DFT results

anti-CdCl2-type dicesium oxide (R-3m) / BLYP (remark: doubtful: it relaxed to a cell whose proportions differ from the given one's by over 8%) / calculated smallest direct gap 0.860 eV; vs experimental value: smallest direct gap = 2.2 eV (powder, 4.2 K, optical absorption)
fcc cobalt metal, (110) facet, 6.2 Å film / DFT (PBE) / mean distance to the nearest neighbour 2.384 Å / distance between the film's outermost nuclei 4.731 Å / shortest distance between two atoms 2.366 Å
Bi3Sb3Se4Te5 (P1), Se(i)× defect, 30-atom cell, from the pure elements / PBE+D3(BJ) / formation energy 0.9 eV
Ge2TiSiN4O2 (P1) / DFT (PBEsol) / formation energy -1.2 eV per atom
zinc-blende magnesium selenide (F-43m), (110) facet, 12.6 Å film / DFT (PBE) / calculated band gap 2.8 eV; vs experimental value: bulk MgSe (zinc blende, F-43m): band gap = 4.05 eV (300 K)
In2GaAlAs4 (Pm) / DFT (PBE) / calculated band gap 0.0 eV
V2WO8 (P2) / LAK / hole mass (harmonic mean over directions) 1.887 m_e
SrPbHfTiO6 (Pmmm) / DFT (PBEsol) / formation energy -2.9 eV per atom